We ran DFT-r2SCAN on a W substitutional on Cr in Hf2TiCrN4 (space group I-4m2, tetragonal) (1 in every 4 substituted) and found that its lattice parameter along the a axis is 4.421 Å, its c-axis lattice parameter is 8.727 Å, its average bond length at the dopant site (6 nearest neighbors) is 2.240 Å and its volume change per atom is 0.286 %.

When a (110)-oriented V2MoCr surface (space group Fm-3m, cubic) (film 8.4 angstroms in thickness) is calculated with r2SCAN+rVV10, the γ_surf is 3.3 J/m2.

When the (101) surface of WGe2 (space group I4/mmm) (15.3 Å film) is calculated with DFT-HSE06, the near-Fermi-level density of states (DOS, window half-width ≈ 0.2 eV) is 0.321 states/eV per atom.

When a (001)-oriented SrPt2As2 surface (space group P21/c, monoclinic) (film 13.3 angstroms in thickness) is calculated with DFT-PBEsol, the γ_surf is 0.8 J/m2.

When neutral interstitial Ga in InGaB2P4 (space group Amm2, orthorhombic) (32-atom supercell, elemental reference states) is calculated with PET-MAD-S 1.6+D3(BJ) (machine-learned potential), the E_f is 3.2 eV.

We ran DFT-PBEsol on a Gd substitutional on Y in A-type yttria (1 in every 18 substituted) and found that its lattice parameter along the a axis is 3.640 Å, its c-axis lattice parameter is 5.789 Å, its average bond length at the dopant site (7 nearest neighbors) is 2.380 Å and its volume change per atom is 0.254 %.

We ran PBEsol+DMFT on a (10-11) film of FeSn (about 8 Å thick, with In for the outermost Sn) and found that its calculated band gap is 0.0 eV.

We ran DFT-r2SCAN on a Cd substitutional on Ga in ScCu9Ga2 (space group C2/m, monoclinic) (1 in every 6 substituted) and found that its substitution energy E_sub is 0.0 eV.

We ran DFT (LDA) on a (010)-oriented BaMg5Pt2 surface (space group Immm, orthorhombic) (film 8.2 angstroms in thickness) (remark: doubtful: it includes the strain energy of another functional's geometry) and found that its γ_surf is 0.8 J/m2.

When Y3Pt12Ga (space group P4/mmm) is calculated with DFT-PBEsol, the near-Fermi-level density of states (DOS, window half-width ≈ 0.4 eV) is 0.613 states/eV per atom.

We ran DFT-HSE06 on neutral interstitial N in V6GeSb (space group Pm-3, cubic) (32-atom supercell, elemental reference states) (remark: doubtful: it includes the strain energy of another functional's geometry) and found that its E_f is -0.3 eV.

We ran r2SCAN+D3(BJ)-ATM on an Au substitutional on Al in L12 titanium trialuminide (1 in every 24 substituted) and found that its substitution energy E_sub is -0.9 eV.

We ran DFT-PBEsol on a Si substitutional on O (next to 1 Mg and 2 Mo) in wolframite-type magnesium molybdate (1 in every 16 substituted) (remark: doubtful: the cell isn't fully relaxed) and found that its total spin magnetic moment of the cell is 0.001 μ_B and its max. atomic spin moment m_s is 0.330 μ_B.

We ran DFT-PBEsol on Mg4RhAu2Ag (space group R-3m, rhombohedral) (remark: without LO-TO splitting) and found that its highest phonon wavenumber at q = 0 (without LO–TO splitting) is 283 cm^-1.

When a (10-11)-oriented surface of Cs3Bi2Cl9 (cesium nonachlorodibismuthate) (space group P321, trigonal) (film 10.8 angstroms in thickness) is calculated with DFT-HSE06, the calculated direct gap E_g,dir is 4.070 eV. Experimentally, bulk Cs3Bi2Cl9 (Pnma) has a smallest direct gap of 4.42 eV (295 K, continuum onset).

When substitutional Co in gray antimony (Sb) (1 in every 32 substituted) is calculated with MACE-MPA-0 (machine-learned potential), the substitution energy E_sub is 1.4 eV.

When Au4LiPd2 (space group Immm) is calculated with PET-MAD-S 1.6 (machine-learned potential), the isotropic aggregate V_S is 1.400 km s⁻¹ and the Debye temperature derived from elastic moduli is 185.9 K.

We ran SevenNet-l3i5 (machine-learned potential) on H4NCl phase III and found that its aggregate compressional wave velocity V_P is 5.185 km s⁻¹, its isotropic aggregate V_S is 2.708 km s⁻¹ and its Debye temperature derived from elastic moduli is 423.1 K. In experiments on H4NCl (solid, Pm-3m), the Debye temperature is 270 K (from elastic constants).

We ran HISS on neutral antisite Ag on the Pd sublattice in CuPt-type PdAg (32-site supercell) and found that its near-Fermi-level density of states (DOS, window half-width ≈ 0.4 eV) is 0.254 states/eV per atom.

When a (100)-oriented surface of CeS2 (cerium disulfide) (space group P4/nmm, tetragonal) (film 16.0 angstroms in thickness) is calculated with BEEF-vdW, the ionisation energy is 6.6 eV.

We ran DFT (LDA) on InGaAl3Sb5 (space group Imm2, orthorhombic) and found that its hole effective mass (harmonic mean over directions) is 0.096 m_e.

We ran WC on a Sc substitutional on Hf in Ba3Hf2O7 (space group I4/mmm, tetragonal) (1 in every 4 substituted) and found that its calculated widest band gap in the vicinity of the Fermi level is 3.579 eV and its calculated E_LUMO − E_HOMO is 0.000 eV.

We ran DFT-HSE06 on neutral interstitial Li in MgCd2Zn2O5 (space group I-4m2, tetragonal) (50-atom supercell, elemental reference states) (remark: doubtful: it includes the strain energy of another functional's geometry) and found that its E_f is -1.0 eV.

We ran DFT-r2SCAN on Sc4Pt3Ga (space group R-3m, rhombohedral) and found that its near-Fermi-level density of states (DOS, window half-width ≈ 0.4 eV) is 0.564 states/eV per atom.